DFT results

When AlN (F-43m) is measured, the highest zone-centre phonon is 646 cm⁻¹ (film, infrared spectroscopic ellipsometry). r2SCAN gives AlN in F$\bar{4}$3m, #216 (at 6 GPa) (remark: without LO-TO splitting) an ω$_{max}$(Γ) of 694 1/cm. PBEsol gives GeI$_{6}$SbTl in P312, #149 (remark: without LO-TO splitting) an ω$_{max}$(Γ) of 155 1/cm. PET-MAD-S 1.6 (machine-learned potential) predicts that GaInN$_{3}$Sc in P3m1, #156 (remark: without LO-TO splitting) has an ω$_{max}$(Γ) of 649 1/cm. PBEsol gives AlAuS$_{2}$ in I$\bar{4}$2d, #122 (remark: without LO-TO splitting) an ω$_{max}$(Γ) of 438 1/cm. MACE-MPA-0 (machine-learned potential) predicts that AuCu$_{2}$Pd$_{5}$ in I4/mmm, #139 (remark: without LO-TO splitting) has an ω$_{max}$(Γ) of 228 1/cm. r2SCAN predicts that ordered Hg$_{0.8}$Zn$_{0.2}$S$_{0.2}$Se$_{0.8}$ in R3m, #160 (remark: without LO-TO splitting) has an ω$_{max}$(Γ) of 258 1/cm. HSE06 predicts that La4In3Ga in R-3m (remark: without LO-TO splitting) has an ω$_{max}$(Γ) of 135 1/cm. PET-MAD-S 1.6+D3(BJ) (machine-learned potential) gives Mg$_{2}$PbSb$_{4}$Si in I$\bar{4}$, #82 (+1.6% biaxial strain in the (001) plane, other dimensions held) (remark: without LO-TO splitting) an ω$_{max}$(Γ) of 320 1/cm.